[RPBE] AlBP2 (Pm), S substituting for P (site 2 of 6), 1 in 12: calculated largest Eg near the Fermi energy = 0.339 eV, calculated ε(lowest unoccupied) − ε(highest occupied) = 0.000 eV
[DFT-PBEsol] CoNiSi2 (001) (P2_1), 8.8 Å film: mean distance to the closest neighbouring atom = 2.290 angstrom, film thickness t from the outermost nuclear positions = 7.362 angstrom, min. internuclear distance = 2.264 angstrom
[SevenNet-0 (machine-learned potential)] CoCuSi4 (11-20) (R-3m), 7.7 Å film: surface energy = 0.96 J m-2
[DFT-PBEsol] YNbO4 (P21): V/N = 11.8 Å³ per atom; vs lab value: YNbO4 (C2/c): volume 12.22 Å³/atom (diffraction)
[DFT (r2SCAN)] alpha-cristobalite SiO2 (P4_12_12), neutral He at an interstitial site, 24-atom cell: maximum displacement of a host atom from its unrelaxed position = 0.063 angstrom
[revPBE] MgZnSe2, (11-20) slab, about 8 Å thick: CBM depth below vacuum = 3.39 eV
[HSE06@PBE] M'-type YTaO4 (010), 16.6 Å film: ionization potential (IP) = 8.79 eV
[DFT-PBE] Ir (111), 11.2 Å film: surface energy = 2.21 J m-2
[DFT-PBEsol] Pt4GeSi (C2/m), neutral Ge-on-Si antisite defect, 24-atom cell, from the pure elements: defect formation energy = 1.08 eV
[DFT-PBEsol] GaIn3Sb2As2 (Pmm2): average distance from Sb to its 4 nearest neighbors = 2.751 angstrom
[DFT (LDA)] NbSSe (P3m1), sheet, 1 layer: electronic density of states near the Fermi level (within about 0.2 eV) = 0.682 states/eV per atom
[DFT-PBEsol] Ba3SrSi8 (C2/m), In at the Si position (site 3 of 4), 1 in 24: a-axis length = 12.52 angstrom, lattice constant b = 4.062 angstrom, lattice parameter c = 12.49 angstrom, average nearest-neighbor distance at the 3-coordinate dopant site = 2.566 angstrom, ΔV_atom/V_atom = 1.631 %
[DFT (r2SCAN)] Th2Al, (101) slab, about 9 Å thick, with In for the outermost Al: electron work function = 3.28 eV
[DFT-PBE] WSiC2 (P6_3mc), N at the C position (4-fold site), 1 in 16: a-axis length = 3.097 angstrom, lattice parameter c = 11.28 angstrom, average nearest-neighbor distance at the 4-coordinate dopant site = 2.006 angstrom, ΔV_atom/V_atom = -0.594 %
[DFT (r2SCAN)] GaAlNP (11-20) (P3m1), 3.5 Å film: calculated band-gap energy = 2.81 eV
[DFT (LDA)] Pd2GeSi (100) (Pmn2_1), 3.5 Å film: calculated band-gap energy = 0.00 eV
[DFT-PBE] IrPtAl2 (P4/mmm): calculated band-gap energy = 0.00 eV
[HSE06@PBE] Mo2S3Se (Pmn2_1), ultrathin sheet, 2 layers: calculated direct band gap = 1.860 eV
[PBE0@PBE] MgZnF4 (100) (Cmmm), 16.8 Å film: calculated band-gap energy = 7.39 eV
[PBE+D4] Hg2PBr (R3m), ultrathin sheet, 1 layer: cleavage energy Ecl = 0.29 J m-2
[SevenNet-l3i5 (machine-learned potential)] In2PSb (R-3m): elastic stiffness constant C44 = 27.87 GPa, Poisson's ratio from the Hill-averaged bulk and shear moduli = 0.364, polycrystalline P-wave velocity = 3.619 km/s, isotropic aggregate VS = 1.672 km/s, θD from elastic constants = 191.6 K
[DFT (LDA)] MgZnO2 (Cm): min. internuclear distance = 1.942 angstrom
[PET-OMat-S (machine-learned potential)] TaW3 (010) (Cmmm), 6.8 Å film: surface energy = 3.05 J m-2
[DFT-PBEsol] Ni6GaSi (P4/mmm), Pt substituting for Ni (next to 8 Ni and 4 Si), 4.17% Pt: a-axis length = 3.511 angstrom, lattice parameter c = 7.046 angstrom, average nearest-neighbor distance at the 12-coordinate dopant site = 2.519 angstrom, ΔV_atom/V_atom = 1.768 %
[DFT-PBEsol] MnP-type IrSi (100) (Pnma), 5.5 Å film: mean distance to the closest neighbouring atom = 2.357 angstrom, film thickness t from the outermost nuclear positions = 4.631 angstrom, min. internuclear distance = 2.349 angstrom
[PET-OMAD-S (machine-learned potential)] La2BiGaBr3 (P4/mmm): polycrystalline shear modulus in the Voigt-Reuss-Hill approximation = 15.42 GPa, E_VRH = 41.34 GPa, highest Gamma-point phonon wavenumber of the calculated cell = 161.8 cm-1, Poisson's ratio from the Hill-averaged bulk and shear moduli = 0.340
[DFT-PBE] MgCd4STe4 (Cm), Bi at the Te position (site 2 of 4), 1 in 20: calculated largest Eg near the Fermi energy = 0.529 eV, calculated ε(lowest unoccupied) − ε(highest occupied) = 0.000 eV
[DFT-PBEsol] Li2TaNbO6 (11-20) (R-3), 10.3 Å film: ionization potential (IP) = 7.03 eV
[DFT-PBEsol] hexagonal GeO2 (0001), 5.7 Å film: ionization potential (IP) = 8.16 eV
[DFT (LDA)] 4H-ZnS, P at the S position (site 2 of 2), 1 in 16: substitution energy E_sub = 2.46 eV
[DFT-PBEsol] LiCu2Cd (10-10) (P6_3/mmc), 3.7 Å film: surface energy = 1.34 J m-2
[DFT (LDA)] Bi2O2S (100) (I4/mmm), 3.8 Å film: surface energy = 0.54 J m-2